Simulation summary

According to PBE, Ni₃AgCu₂Bi₂ in Pmm2, No. 25 ([010] axis strained uniaxially by -0.8%) has a cell parameter a of 4.244 Å, a unit cell dimension b of 5.909 Å, a c of 5.190 Å, a ρ of 10.58 g/cm³, a mean distance to the closest neighbouring atom of 2.628 Å and a minimum first-shell distance around Cu of 2.523 Å. At the PBEsol level, PbSi₅C₆ in P3m1, No. 156 shows a cell parameter a of 3.175 Å, a c of 15.76 Å, a ρ of 5.067 g/cm³, a mean distance to the closest neighbouring atom of 1.902 Å, a minimum first-shell distance around C of 1.828 Å and a longest C–neighbour distance in the first coordination sphere of 1.934 Å. According to PBEsol, NbVO4 in Pmn21 (+0.75% uniaxial strain along [010]) has a cell parameter a of 2.978 Å, a unit cell dimension b of 9.436 Å, a c of 4.652 Å, a ρ of 5.280 g/cm³, a mean distance to the closest neighbouring atom of 1.918 Å and a minimum first-shell distance around Nb of 1.864 Å. According to r2SCAN, Cr₂SbTe in P6̄m2, No. 187 has a cell parameter a of 4.056 Å, a c of 6.269 Å, a ρ of 6.571 g/cm³, a mean distance to the closest neighbouring atom of 2.805 Å, a minimum first-shell distance around Te of 2.844 Å and a longest Te–neighbour distance in the first coordination sphere of 2.844 Å. At the PBE level, GeC in Pm (-0.5% uniaxial strain along [100]) shows a cell parameter a of 4.991 Å, a unit cell dimension b of 2.816 Å, a c of 7.514 Å, a ρ of 5.584 g/cm³, a mean distance to the closest neighbouring atom of 1.827 Å and a minimum first-shell distance around Ge of 2.023 Å. At the PBE+U level, Rb₂Co₃ZrF₁₂ in R3̄m, No. 166 shows a cell parameter a of 7.459 Å and a c of 19.60 Å. According to rev-vdW-DF2, Ge₂SbGaTe₅ in P3m1, No. 156 (ordering with P3m1 symmetry, 20% of pairs unlike) has a cell parameter a of 4.195 Å, a c of 16.77 Å, a ρ of 6.335 g/cm³ and a mean distance to the closest neighbouring atom of 2.928 Å. According to PBE+D3(BJ), InGa3Se3S in P3m1 (+2.25% biaxial strain in the (0001) plane) has a cell parameter a of 3.878 Å, a c of 15.70 Å, a ρ of 4.815 g/cm³, a mean distance to the closest neighbouring atom of 2.513 Å, a minimum first-shell distance around Ga of 2.435 Å and a longest Ga–neighbour distance in the first coordination sphere of 2.615 Å. According to PBE, fcc iridium has a cell parameter a of 3.870 Å, a ρ of 22.02 g/cm³, a mean distance to the closest neighbouring atom of 2.737 Å, a minimum first-shell distance around Ir of 2.737 Å and a longest Ir–neighbour distance in the first coordination sphere of 2.737 Å. When it is measured, a = 3.839 Å (cubic) and the density is 22.5 g/cm³ (cubic). According to PBE+D3(BJ), Bi2Sb2S3Se3 in R3m (at 2 GPa) has a cell parameter a of 3.978 Å, a c of 54.16 Å, a ρ of 6.677 g/cm³, a mean distance to the closest neighbouring atom of 2.768 Å, a minimum first-shell distance around Sb of 2.670 Å and a longest Sb–neighbour distance in the first coordination sphere of 2.946 Å. At the PBEsol level, Ba₂CeZrO₆ in P4/mmm, No. 123 ([110] axis strained uniaxially by -1.2%) shows a cell parameter a of 6.069 Å, a c of 4.309 Å, a ρ of 6.300 g/cm³, a mean distance to the closest neighbouring atom of 2.289 Å, a minimum first-shell distance around Ba of 3.030 Å and a longest Ba–neighbour distance in the first coordination sphere of 3.053 Å. At the PBEsol level, ordered In₀.₅Al₀.₅As₀.₅Sb₀.₅ in Pmm2, No. 25 (pressure: 2 GPa) shows a cell parameter a of 5.307 Å, a unit cell dimension b of 5.379 Å, a c of 3.080 Å, a ρ of 6.394 g/cm³, a mean distance to the closest neighbouring atom of 2.753 Å and an average distance from the As site to its 4 nearest neighbors of 2.725 Å. At the PBEsol level, Ag₂CuAl in I4̄m2, No. 119 shows a cell parameter a of 3.854 Å, a c of 7.976 Å, a ρ of 8.584 g/cm³ and a mean distance to the closest neighbouring atom of 2.725 Å. According to r2SCAN, NiAuAg6In4 in Cm (+1% biaxial strain in the (010) plane) has a cell parameter a of 10.28 Å, a unit cell dimension b of 9.556 Å, a c of 5.175 Å, a ρ of 10.23 g/cm³, a mean distance to the closest neighbouring atom of 2.829 Å and a minimum first-shell distance around In of 2.761 Å. At the PBEsol level, Y₂BiO₂ in I4/mmm, No. 139 (-0.75% (001) biaxial strain) shows a cell parameter a of 3.808 Å, a c of 13.41 Å, a ρ of 7.151 g/cm³, a mean distance to the closest neighbouring atom of 2.463 Å, a minimum first-shell distance around Y of 2.203 Å and a longest Y–neighbour distance in the first coordination sphere of 2.203 Å. As measured, unstrained Y2BiO2 (ThCr2Si2 type, I4/mmm) has a = 3.874, c = 13.265 Å (polycrystal, post-oxidized then vacuum annealed, powder XRD Rietveld). According to r2SCAN, orthorhombic tungsten monoboride ([001] axis strained uniaxially by -0.75%) has a cell parameter a of 3.169 Å, a unit cell dimension b of 8.487 Å, a c of 3.077 Å, a ρ of 15.62 g/cm³, a mean distance to the closest neighbouring atom of 2.087 Å and a minimum first-shell distance around B of 1.855 Å. When WB (Cmcm) is measured, a = 3.135, b = 8.454, c = 3.066 Å (on the paper's own axes). When unstrained WB (β, Cmcm) is measured, the density is 16 g/cm³. At the PBE level, MoCr₂Si₆ in C222, No. 21 shows a cell parameter a of 4.505 Å, a unit cell dimension b of 7.755 Å, a c of 6.440 Å, a ρ of 5.439 g/cm³ and a mean distance to the closest neighbouring atom of 2.481 Å. At the r2SCAN level, Ba₃Zr₂SnO₉ in P4/mmm, No. 123 (pressure: 4 GPa) shows a cell parameter a of 4.158 Å, a c of 12.41 Å, a ρ of 6.633 g/cm³, a mean distance to the closest neighbouring atom of 2.237 Å and an average distance from the Zr site to its 6 nearest neighbors of 2.082 Å. At the PBE level, Tl2MnCoBr6 in P-3m1 shows a cell parameter a of 7.467 Å, a c of 6.344 Å, a ρ of 5.432 g/cm³, a mean distance to the closest neighbouring atom of 2.783 Å, a minimum first-shell distance around Tl of 3.484 Å and a longest Tl–neighbour distance in the first coordination sphere of 3.752 Å. According to PBEsol, HfTa₂Mo₃C₆ in Pm, No. 6 has a cell parameter a of 5.409 Å, a unit cell dimension b of 3.118 Å, a c of 7.650 Å, a ρ of 11.59 g/cm³, a mean distance to the closest neighbouring atom of 2.168 Å and an interaxial angle β in the conventional cell of 90.43 deg. At the PBE level, CsCrP₂Se₇ in C2, No. 5 ([100] axis strained uniaxially by +1%) shows a cell parameter a of 9.321 Å, a unit cell dimension b of 10.27 Å, a c of 7.422 Å, a ρ of 3.779 g/cm³, a mean distance to the closest neighbouring atom of 2.397 Å and a minimum first-shell distance around P of 2.210 Å. According to r2SCAN, PdNiGeSi in Pm (-2% uniaxial strain along [100]) has a cell parameter a of 5.364 Å, a unit cell dimension b of 3.473 Å, a c of 12.01 Å, a ρ of 7.894 g/cm³, a mean distance to the closest neighbouring atom of 2.360 Å and a minimum first-shell distance around Pd of 2.377 Å. According to PBEsol, NiRu in R3̄m, No. 166 has a cell parameter a of 2.606 Å, a c of 24.68 Å, a ρ of 10.97 g/cm³, a mean distance to the closest neighbouring atom of 2.514 Å, a minimum first-shell distance around Ru of 2.562 Å and a longest Ru–neighbour distance in the first coordination sphere of 2.606 Å. According to PBEsol, MoGa₄ in Immm, No. 71 (remark: doubtful) has a cell parameter a of 3.849 Å. According to rVV10, CrNbS₄ in P6̄m2, No. 187 (remark: doubtful) has a cell parameter a of 3.241 Å, a c of 12.14 Å, a ρ of 4.109 g/cm³, a mean distance to the closest neighbouring atom of 2.417 Å, a minimum first-shell distance around Nb of 2.475 Å and a longest Nb–neighbour distance in the first coordination sphere of 2.475 Å. According to PBEsol, Rh₃Co₇ in P3m1, No. 156 has a cell parameter a of 2.564 Å, a c of 20.24 Å, a ρ of 10.39 g/cm³, a mean distance to the closest neighbouring atom of 2.472 Å, a minimum first-shell distance around Rh of 2.544 Å and a longest Rh–neighbour distance in the first coordination sphere of 2.705 Å. According to PBEsol, ordered Si₀.₅Ge₀.₂Sn₀.₃ in R3m, No. 160 (-1.5% (0001) biaxial strain) has a cell parameter a of 4.018 Å, a c of 51.20 Å, a ρ of 4.466 g/cm³, a mean distance to the closest neighbouring atom of 2.451 Å, a minimum first-shell distance around Si of 2.353 Å and a longest Si–neighbour distance in the first coordination sphere of 2.551 Å. At the r2SCAN level, w-indium mononitride shows a cell parameter a of 3.548 Å, a c of 5.723 Å, a ρ of 6.860 g/cm³, a mean distance to the closest neighbouring atom of 2.161 Å and a shortest interatomic distance involving In of 2.161 Å. In experiments on it, a = 3.533, c = 5.692 Å and the density is 6.88 g/cm³ (hexagonal, 298 K). At the PBE level, PbSnSSe in Pmm2, No. 25 shows a cell parameter a of 4.248 Å, a unit cell dimension b of 6.039 Å, a c of 4.405 Å, a ρ of 6.421 g/cm³ and a mean distance to the closest neighbouring atom of 2.892 Å. According to PBE+U, BaMn₂B₂O₆ in I4/mcm, No. 140 has a cell parameter a of 9.611 Å and a c of 7.049 Å. According to PBE, thortveitite-type magnesium diarsenate (-1% (001) biaxial strain) has a cell parameter a of 6.548 Å, a unit cell dimension b of 8.588 Å, a c of 4.875 Å, a ρ of 3.856 g/cm³, a mean distance to the closest neighbouring atom of 1.774 Å and a minimum first-shell distance around Mg of 2.059 Å. In the lab, Mg2As2O7 (C2/m) shows a = 6.567, b = 8.524, c = 4.739 Å (X-ray diffraction, on the paper's own axes). In the lab, unstrained Mg2As2O7 (thortveitite type, C2/m) shows a density of 3.982 g/cm³ (directly measured density). According to PBEsol, PbSc₂ZrO₆ in R32, No. 155 (pressure: 12 GPa) has a cell parameter a of 5.561 Å, a c of 13.19 Å, a ρ of 6.833 g/cm³, a mean distance to the closest neighbouring atom of 2.028 Å, a minimum first-shell distance around Sc of 1.997 Å and a longest Sc–neighbour distance in the first coordination sphere of 2.096 Å.